Computed values

In4NPAs2 [P3m1] | GFN1-xTB (tight binding) (remark: without LO-TO splitting) | highest-frequency Γ mode without LO–TO splitting: 420 1/cm
Cu3AgNi [Imm2] | HSE06 hybrid DFT (remark: without LO-TO splitting) | highest-frequency Γ mode without LO–TO splitting: 243 1/cm
scheelite-type BaWO4 [I41/a], -3% biaxial strain in the (001) plane | r2SCAN meta-GGA (remark: without LO-TO splitting) | highest-frequency Γ mode without LO–TO splitting: 950 1/cm [observed: unstrained BaWO4 (scheelite, I41/a): highest zone-centre phonon = 926 cm⁻¹ (single crystal, 300 K, Raman scattering)]
MgMoTeO6 [P312] | r2SCAN meta-GGA (remark: without LO-TO splitting) | highest-frequency Γ mode without LO–TO splitting: 714 1/cm